Task: estimate the DFT-r2SCAN result for MgMn2O4 (I41/amd).
Answer: cell volume per atom 11 Å³/atom
In experiments on it, the volume is 10.88 Å³/atom (diffraction).

Q: What does DFT-r2SCAN give for MgNi2P (Pnma, no. 62)?
A: The cell volume per atom is 13 Å³/atom.

Q: What does the RPA on formation and cohesion (on r2SCAN's orbitals) give for Ti3S (I-4, no. 82)?
A: The RPA atomization energy per atom is 4.97 eV/atom.

Q: What does r2SCAN+rVV10 give for the Sr2Ca2Sb2O(001) surface (I4/mmm, no. 139)?
A: The ionization potential (IP) is 3.3 eV.

Task: estimate the DFT-r2SCAN result for Sr3Si4P6 (P-1, no. 2) (spin-paired calculation).
Answer: calculated density 3.16 g cm⁻³ and energy of cohesion 4.19 eV/atom

Q: What does DFT-r2SCAN give for Cu2ZnSiSe3S (P1, no. 1)?
A: The calculated density is 5.01 g cm⁻³, the ΔE vs. competing phases is 5 meV per atom and the energy of cohesion is 3.59 eV/atom.

Task: estimate the DFT-r2SCAN result for Cs2RbScF6 (Fm-3m).
Answer: calculated density 4.12 g cm⁻³ and energy of cohesion 4.71 eV/atom

Q: What does DFT-r2SCAN give for B2 CoGa?
A: The calculated density is 9.17 g cm⁻³, the ΔE vs. competing phases is -10 meV per atom, the energy of cohesion is 3.97 eV/atom and the N(E_F) is 0.31 per eV per atom.

Q: What does DFT-r2SCAN give for the (100) surface of cubic spinel Zn2GeO4 (Fd-3m) (remark: may be polar)?
A: The E_surf is 1.8 J/m2.

Q: What does DFT-HSE06 give for Mg3Nb6O11 (P-3m1, no. 164)?
A: The computed band-gap energy is 1.2 eV.

Task: estimate the r2SCAN+rVV10 result for BiGeTe3 (P-31m, no. 162).
Answer: magnetic moment per atom 0.0 μB/atom

Task: estimate the DFT-HSE06 result for LiCaPO4 (P61, no. 169).
Answer: computed direct band gap 7.26 eV